| crystal | symmetry | method | remark | computed band-gap energy [eV] | expt. |
|---|---|---|---|---|---|
| tetragonal CCa₃O₅ | I4/mcm | HSE06 | - | 6.58 | - |
| monoclinic BaO₆SrTe₂ | P2₁ | r2SCAN+rVV10 | - | 4.09 | - |
| γ-magnesium orthogermanate | - | HSE06 | - | 5.25 | Mg2GeO4 (spinel, Fd-3m): optical gap 5.1 eV (film, spectroscopic ellipsometry) |
| monoclinic ClLa₂S₆SrTa | P2₁ | HSE06 | - | 2.56 | - |
| trigonal Al₁₇Au₁₈S₃₆Ta | P3̄m1 | B3LYP | - | 1.38 | - |
| cubic LaAlO3 | Pm-3m | r2SCAN | - | 4.02 | LaAlO3 (R-3c): band gap 5.6 eV (single crystal, optical measurement) |
| hexagonal Ca₂F₆Pb | P6̄ | r2SCAN | - | 4.37 | - |
| cubic potassium orthovanadate | P2₁3 | DD-RSH-CAM | - | 8.22 | - |
| AgSbTeO6 | P312 | HSE06 | - | 1.89 | - |
| Ga3AsS3 | R3m | HSE06 | - | 1.99 | - |
| orthorhombic CuS₃V | Pnma | HSE06 | - | 0.74 | - |
| triclinic Al₃₁As₁₆Bi₂Sb₁₅ | P1 | HSEsol | - | 0.64 | - |
| rhombohedral Br₄₈Ni₂Zr₂₅ | R3m | HSE06 | - | 0.71 | - |
| orthorhombic O₁₉Se₁₀ | Pmc2₁ | r2SCAN+rVV10 | - | 2.53 | - |
| orthorhombic CHf₃O₄ | Pnma | DD-RSH-CAM with spin-orbit coupling | - | 1.15 | - |
| HgInAlS4 | I-4 | HSE06+D3 | - | 2.81 | - |
| monoclinic K₄OS₃Zn₂ | Cm | HSE06 | - | 3.60 | - |
| monoclinic S₅Sc₄Se | C2/m | r2SCAN | - | 0.44 | - |
| CaIn2As2 | R-3m | an optimally tuned hybrid with spin-orbit coupling | - | 0.22 | - |
| scheelite scandium vanadate | - | GW (G0W0 from r2SCAN) | - | 4.11 | ScVO4 (I41/amd): optical gap 3.49 eV (77 K, lowest band of the luminescence excitation spectrum) |
| tetragonal BeO₇S₂ | P4̄2₁m | HSE06 | - | 7.97 | - |
| tungsten bronze barium sodium niobate | P4bm | HSE06 | - | 4.13 | NaBa2Nb5O15 (Cmm2): band gap 3.47 eV (single crystal, indirect, undoped polydomain crystal, grown from Na-poor composition, optical absorption) |
| tetragonal GaNdNi | P4/nmm | r2SCAN | 4f levels left out | 0.00 | - |
| tetragonal Ag₇CuGa₇Mg₁₆S₃₂Tl | P4̄2m | r2SCANh | - | 2.50 | - |